PET-MAD-S 1.6 (machine-learned potential) gives Ti3Si in Pmmn an E_f of -0.5 eV/atom.
RPA@r2SCAN gives Hf2AuIn in I4/mmm an E_f of -0.3 eV/atom.
SOGGA predicts that AgAuIn4 in P-6m2 (3 + 3 superlattice) (remark: doubtful: it includes the strain energy of another functional's geometry) has an E_f of 0.0 eV/atom.
MACE-MPA-0+D3(BJ) (machine-learned potential) predicts that orthorhombic BaSrCaSnO in Pmmm (superlattice, 1/1 stacking) has an E_f of -1.6 eV/atom.
RPA@r2SCAN predicts that antifluorite dimagnesium carbide has an E_f of 0.1 eV/atom.
SCAN+rVV10 predicts that rhombohedral CuAgAl2O4 in R-3m (superlattice, 1/1 stacking) (remark: doubtful: it includes the strain energy of another functional's geometry) has an E_f of -2.3 eV/atom.
DFT (PBEsol) gives cubic Cu3FeSe4 in P-43m an E_f of -0.2 eV/atom.
In experiments on CaMoO4 (I41/a), the formation enthalpy is -1545 kJ/mol, or -2.668 eV/atom (298.15 K, solution calorimetry and solubility). SCAN gives scheelite-type CaMoO4 in I41/a (remark: doubtful: it includes the strain energy of another functional's geometry) an E_f of -2.8 eV/atom.
PET-OMat-S (machine-learned potential) gives D03 Fe3Ga in Fm-3m an E_f of -0.1 eV/atom.
BEEF-vdW gives tetragonal Ta3Au in P4/mmm an E_f of 0.0 eV/atom.
DFT (PBEsol) gives orthorhombic Ni2BiSb in Amm2 an E_f of -0.1 eV/atom.
r2SCAN meta-GGA predicts that monoclinic Sc2C3N6 in C2/m has an E_f of -0.9 eV/atom.
MS-B86bl predicts that cubic Laves phase HfCr2 has an E_f of 0.0 eV/atom.
MACE-MPA-0 (machine-learned potential) predicts that tetragonal MgCoPtIn in P4/mmm (superlattice, 2/2 stacking) has an E_f of -0.3 eV/atom.
DFT (PBEsol) gives tetragonal Rh6CoNi in P4/mmm (superlattice, 1/1 stacking) an E_f of 0.1 eV/atom.
MACE-MPA-0 (machine-learned potential) predicts that Zr3Ti3Sn2 in P-3m1 (2 + 2 superlattice) has an E_f of -0.3 eV/atom.